When orthorhombic Sr₂MgAs₂ in Cmc2₁ is calculated with HSEsol, the ε_s is 13.8.

Measurements on LaCuW2O8 (P-1) find a volume of 13.50 Å³/atom (diffraction). We ran DFT (r2SCAN) on LaCuW2O8 in P-1 and found that its V/N is 13.6 Å³/atom.

We ran DFT-PBEsol on monoclinic Li₄C₄As in P2₁/m and found that its net magnetization is 0.00 μ_B/atom.

We ran DFT (r2SCAN) on PbRu2O6 in P-31m and found that its B_0 is 99 GPa.

When rhombohedral Li₅SrMgBi₂Sb in R3m is calculated with r2SCAN+rVV10, the density is 4.95 g/cm³, the energy relative to the most stable decomposition products is 13 meV/atom and the cohesive energy (E_coh) is 2.72 eV per atom.

We ran DFT (r2SCAN) on the (210) cubic RuSeS surface in P2₁3 (remark: may be polar) and found that its E_surf is 1.46 J/m2.

We ran AMSET without the carriers' screening of phonons (r2SCAN's bands fitted to HSE06's, with spin-orbit coupling) on hexagonal BaPo in P6₃/mmc (temperature: 900, bands: hse06, carriers: electrons, doping: 19) and found that its AMSET-calculated electron mobility μ_e at 900 K is 9 cm²/Vs, its AMSET electron mobility along the second-best axis at 900 K is 10 cm²/Vs, its relative contribution of polar optical phonons to electron scattering in the pure crystal at 900 K is 97 %, its polar optical phonon scattering rate of electrons in the pure crystal at 900 K is 406.9 per ps, its electron drift mobility μ computed using AMSET at a carrier density of 10¹⁹ cm⁻³ and 900 K is 9 cm²/Vs and its AMSET n-type conductivity at 900 K for n = 10¹⁹ cm⁻³ is 14 S/cm.

We ran hybrid DFT (HSE06) on rhombohedral Zn₃InNS₃ in R3m and found that its calculated energy band gap is 1.56 eV.

We ran r2SCAN+rVV10 on Ba2AsF7 in P21/c and found that its ΔE_f is -3.44 eV per atom.

We ran DFT (r2SCAN) on Li63Al8N8 in P3m1 (wavelength: 800, thickness: 10) and found that its b* value is 4, its C* is 4, its solar-weighted absorptance of a planar surface is 6 %, its T_vis (daylight, 10 nm thick film) is 82 %, its width of the spectral range with hyperbolic behavior is 0.00 eV and its reflectance contrast between polarisations at 800 nm is 2 points.

Experiment gives BaZrO3 (Pm-3m) an electronic permittivity of 4. When cubic BaZrO3 in Pm-3m is calculated with DFT-PBEsol, the electronic part of the relative permittivity (ε_el) is 4.93, the lowest zone-centre optical mode frequency is 89 cm^-1, the top of the phonon spectrum at Γ with the LO–TO correction applied is 691 cm^-1 and the mean wavenumber of the polar vibrational modes is 102 cm^-1.

We ran DFT (r2SCAN) on hexagonal Pt₁₃Ag₃ in P6̄m2 and found that its calculated energy band gap is 0.00 eV.

We ran DFT (r2SCAN) on triclinic Gd₅Sc₃O₁₂ in P1 and found that its modulus of rigidity (G) is 63 GPa and its Young's modulus E is 166 GPa.

We ran r2SCAN+rVV10 on AgAl3Sb2Te2 in Pmc21 and found that its modulus of rigidity (G) is 22 GPa and its Young's modulus E is 57 GPa.

As measured, SnP (I4mm) has a density of 5.68 g/cm³ (GeP type, tetragonal, high-pressure phase quenched to ambient, powder X-ray diffraction). When tetragonal SnP in I4mm is calculated with DFT-PBEsol, the density is 5.74 g/cm³, the energy relative to the most stable decomposition products is 12 meV/atom and the total DOS at the Fermi energy is 0.25 per eV per atom.

We ran r2SCAN+rVV10, from the optical spectrum on cubic BiTe in Fm3̄m and found that its ħω_p (Drude) is 10.19 eV.

When orthorhombic Ta₃S₂ in Aem2 is calculated with DFT (r2SCAN), the charge-current spin polarization P_j (majority spin positive) is 0.00 %, the smallest unscreened plasma frequency for any polarisation direction is 0.24 eV, the free-carrier plasma frequency along the direction where it is highest is 0.72 eV, the ρλ product is 289.2 10⁻¹⁶ Ω m², the resistivity–mean free path product along the most favorable axis is 201.2 10⁻¹⁶ Ω m² and the rms electron velocity at the Fermi level is 1.82 10⁵ m/s.

When the (111) orthorhombic Fe₁₄CoAl surface in Cmmm is calculated with DFT (r2SCAN), the E_surf is 2.48 J/m2.

When the (010) orthorhombic Co₅Ni₇ surface in Cmmm is calculated with DFT (r2SCAN), the WF is 4.56 eV.

When cubic NF₃ in P2₁3 is calculated with hybrid DFT (HSE06), the calculated energy band gap is 8.89 eV.

We ran r2SCAN+rVV10 on the (0001) surface of In2Sb2B3N3Te6 in P3 (remark: perhaps lowered by a distortion) and found that its E_surf is 0.15 J/m2.

We ran r2SCAN+rVV10 on Rb3Cu5Se5 in Imm2 and found that its reflectance contrast between polarisations at 633 nm is 4 points.

When tetragonal Ag₄Mn₃O₈ in P4₁2₁2 (temperature: 300) is calculated with DFT-PBEsol (remark: without scattering by spins), the largest eigenvalue of the κ_l tensor at 300 K (Peierls–Boltzmann equation, DFT-PBEsol) is 0.90 W/m-K, the κ_l,avg (300 K, isotopically pure, BTE, PBEsol) is 0.89 W/m-K, the a-axis lattice thermal conductivity at 300 K (BTE, PBEsol) is 0.90 W/m-K, the b-axis lattice thermal conductivity κ_lat at 300 K (PBEsol, phonon BTE) is 0.90 W/m-K and the c-axis lattice thermal conductivity at 300 K (BTE, PBEsol) is 0.85 W/m-K.

When tetragonal Cu₂WSe₄ in I4̄2m (temperature: 600, bands: hse06, carriers: holes, doping: 19) is calculated with strained cells' stresses (r2SCAN), the longitudinal (P-wave) modulus fed into AMSET is 40 GPa.